Computed values

[GGA-PBE] LaPdGa6 (space group P4/mmm), neutral missing palladium atom (v_Pd), supercell of 32 atoms: mean outward shift of the defect site's first shell of neighbours = -0.142 Å, largest shift of a host atom = 0.142 Å
[r²SCAN] WSSe, isolated sheet (remark: doubtful): ionization energy = 5.25 eV
[revPBE] Ba3Zr2HfO9 (space group P-3m1), In substituting for Ba (site 2 of 2), 1 in 6 (remark: doubtful: the moment doesn't fit the electron count, so bands are partly filled on this k-mesh): net spin moment of the cell = 0.875 μB, largest spin moment on one atom = 0.471 μB
[GGA-PBEsol] CoCu3 (111) (space group Pm-3m), 8.2 Å slab: density of states within about 0.2 eV of the Fermi level = 1.180 states/eV per atom, spin polarisation near the Fermi level = -60.88 %, largest spin moment on one atom = 1.526 μB
[LDA] Cu3TaSeS3 (space group R3m) (remark: doubtful: it includes the strain energy of another functional's geometry): formation energy = -0.60 eV/atom
[HSE06@PBE] ordered Cd0.5Zn0.5Se (11-20) (space group P3m1), 4.1 Å slab: calculated smallest direct gap = 3.369 eV; vs experimental value: bulk Cd0.5Zn0.5Se (alloy, F-43m): band gap 2.1 eV (experimental value quoted from Adachi's 2009 compilation)
[HSE] TiO2 (titanium(IV) oxide) (space group P3121): calculated smallest direct gap = 4.956 eV; vs experimental value: TiO2 (anatase, I41/amd): smallest direct gap 3.5 eV
[GGA-PBEsol] MnB2 (space group P6/mmm), Zr substituting for Mn, 1 in 8: density of states within about 0.4 eV of the Fermi level = 0.345 states/eV per atom, spin polarisation near the Fermi level = -3.83 %, net spin moment of the cell = 2.679 μB, largest spin moment on one atom = 2.170 μB
[GGA-PBE] ordered VSn0.5Ge0.5H (space group Pmm2): density of states within about 0.4 eV of the Fermi level = 0.617 states/eV per atom, energy of mixing from VSnH and VGeH in the P-6m2 structure = 30.14 meV/atom
[r²SCAN] Sn2ZrPtTe2S2Se4, isolated sheet (remark: doubtful): electron affinity = 4.97 eV
[GGA-PBEsol] In2GaAs3 (space group I-4m2), (100) surface, 4.2 Å film: mean distance to the nearest neighbour = 2.510 Å, distance between the film's outermost nuclei = 2.972 Å, shortest distance between two atoms = 2.414 Å
[LDA] Sc2PBr3 (space group P4/mmm), neutral P-on-Br antisite (2-fold site), 24-atom cell, from the pure elements: formation energy = 3.52 eV
[PET-MAD-S 1.6 (machine-learned potential)] HfTa (space group R-3m): volume = 20.3 Å³/atom
[rigid-ion Morse (force field)] Zn4Sn2SiGeO12 (space group R3): elastic constant C44 = 96.32 GPa, highest zone-centre vibration of the computed cell = 851.9 cm⁻¹, Poisson's ratio (Hill average) = 0.295, longitudinal speed of sound in a polycrystal = 7.310 km/s, transverse speed of sound in a polycrystal = 3.944 km/s, elastic Debye temperature = 607.6 K
[GGA-PBE] B2 CoFe (110) (space group Pm-3m), 9.9 Å slab: net magnetic moment = 2.23 μB/atom
[GGA-PBEsol] Ba2GaVO6 (space group Fm-3m): mean electron effective mass = 1.57 m_e
[rev-vdW-DF2] 1T-chromium ditelluride, isolated sheet, 2 ML: work function = 5.24 eV
[PBE0@PBE] MoSSe (space group P-3m1), isolated sheet, 3 ML: calculated smallest direct gap = 2.760 eV
[PBE+D3(BJ)] Se5S (space group C2): mean electron effective mass = 0.15 m_e
[vdW-DF-cx] SnSi4CGe4 (space group Cm), neutral missing germanium atom (v_Ge) (site 1 of 4), supercell of 30 atoms: density of states within about 0.4 eV of the Fermi level = 0.121 states/eV per atom
[HSE06@PBE] Mg2ZnSTe2 (11-20) (space group P3m1), 8.7 Å slab: electron affinity = 3.51 eV
[PBE0@PBE] LiBiCl2Br2 (space group Cmmm), sheet, 2 layers: calculated smallest direct gap = 4.675 eV
[GGA-PBEsol] zinc-blende ZnSe (110), 10.0 Å slab: surface energy = 0.42 J/m2; vs experimental value: surface energy 0.6 J/m² ((110) face, fracture energy, fracture experiments)
[HSE06@PBE] ordered SrHf0.5Zr0.5O3 (space group I4/m): calculated band gap = 5.65 eV
[LDA] ordered W0.5Mo0.5Te2 (space group P-3m1), substitutional phosphorus impurity at the tellurium site (P_Te) (site 2 of 4), 12.5% P-doped: calculated gap between filled and empty levels = 0.000 eV
[GGA-PBEsol] ordered NaAgSe0.5Te0.5 (space group P4mm), substitutional bromine impurity at the selenium site (Br_Se), 1 out of 4: calculated widest gap near the Fermi level = 0.309 eV, calculated gap between filled and empty levels = 0.000 eV
[GGA-PBE] tetragonal lanthanum carbide (space group I4/mmm): volume = 17.1 Å³/atom; vs experimental value: volume 16.95 Å³/atom (diffraction)
[GGA-PBEsol] W2B (tungsten hemiboride) (space group I4/mcm): lattice constant a = 5.538 Å, lattice constant c = 4.748 Å, density = 17.27 g/cm³, mean distance to the nearest neighbour = 2.374 Å, shortest distance between two atoms = 2.374 Å; vs experimental value: a = 5.564, c = 4.74 Å (tabulated value quoted from Samsonov et al.), density 17.09 g/cm³ (tetragonal, theoretical density)
[HSE] Al3PAs2 (11-20) (space group P3m1), 4.0 Å slab: ionization energy = 6.25 eV
[vdW-DF2] Li2NbSbO6 (space group R-3), neutral missing antimony atom (v_Sb), supercell of 40 atoms: calculated widest gap near the Fermi level = 1.433 eV, calculated gap between filled and empty levels = 0.375 eV
[vdW-DF-C09] MoSeTe (space group Cm): mean electron effective mass = 0.59 m_e
[HSE06@PBE] KYF4 (potassium yttrium tetrafluoride), (11-20)-cut slab, about 8 Å thick, orientation given in the ordered crystal's axes, with sodium in place of the outermost potassium: calculated smallest direct gap = 8.590 eV